DFT results

| Crystal | Symmetry | Case | experiment | Method | V/N [A^3/atom] |
|---|---|---|---|---|---|
| LiNaAl2Se4 | I-42m | - | - | PBEsol | 24.6 |
| cubic RhPdIn2 | Pm-3m | - | - | rVV10 | 17.8 |
| double perovskite Sr2YTaO6 | - | at 4 GPa | Sr2YTaO6 (P21/c) at ambient pressure: volume 14.04 Å³/atom (293 K, diffraction) | PBEsol | 13.6 |
| trigonal La2Ag2ZnCd | P-3m1 | - | - | r2SCAN+rVV10 | 24.0 |
| orthorhombic Ag3In2 | Fddd | - | - | PBEsol | 19.4 |
| monoclinic MgZnO2 | Cm | - | - | rigid-ion Morse (force field) | 11.8 |
| Ar | R-3m | - | - | r2SCAN+D3(BJ)-ATM | 37.3 |
| cubic Kr | Im-3m | - | - | LDA | 38.6 |
| rhombohedral Nb2V3Mo | R-3m | - | - | PET-OMAD-S (machine-learned potential) | 15.2 |
| CoPdAuAgSn4 | Cm | - | - | PBEsol | 20.0 |
| orthorhombic CrRu2ZnGa | Pmmn | - | - | PET-OMat-S (machine-learned potential) | 13.7 |
| orthorhombic BaIr2Sn5 | Immm | - | - | r2SCAN | 25.3 |
| TaCo2Al | Fm-3m | -1% biaxial strain in the (001) plane | - | r2SCAN | 12.8 |
| monoclinic Sb2AsO2 | C2/m | - | - | r2SCAN+D3(BJ) | 20.0 |
| tetragonal Ta4Nb3W | P4/mmm | - | - | r2SCAN | 17.7 |
| Sc3BN4 | P-6m2 | - | - | PBEsol | 12.1 |
| WC | Fm-3m | - | WC (P-6m2): volume 10.38 Å³/atom (diffraction) | SevenNet-l3i5 (machine-learned potential) | 10.6 |
| Ti3Ni2AgAl15 | Cm | - | - | SevenNet-0 (machine-learned potential) | 15.7 |
| rhombohedral Ga3In4As4Sb3 | R3m | at 4 GPa | - | r2SCAN | 26.9 |
| trigonal NiIr2Si2 | P-3m1 | - | - | optB88-vdW | 14.0 |
| cubic TiMnIrGe | F-43m | - | - | r2SCAN | 13.3 |
| ZrTiSe3Te | Cm | at 1.5 GPa | - | r2SCAN+rVV10 | 24.3 |
| monoclinic Mg2Cd2S2TeSe | Pm | - | - | PET-OMat-S (machine-learned potential) | 28.0 |
| rhombohedral Ti3Si4C7 | R3m | +2.4% biaxial strain in the (0001) plane | - | r2SCAN | 11.9 |